ZnNi(CN)4 (P42/mcm): calculated and measured properties

Highest zone-center phonon (calculated without LO-TO splitting). In the lab it is 2214 cm⁻¹ (powder, Raman spectroscopy). Calculations give 2255 cm⁻¹ with PET-OMat-S (machine-learned potential) and 2273 cm⁻¹ with r2SCAN.

Lattice constant c. In the lab it is 12.987 Å (single crystal, 300 K, single-crystal X-ray diffraction). Calculations give 12.94 Å with HSE06.

Lattice constant a. Measurements give 5.263 Å (single crystal, 300 K, single-crystal X-ray diffraction). Calculations give 5.322 Å with HSE06.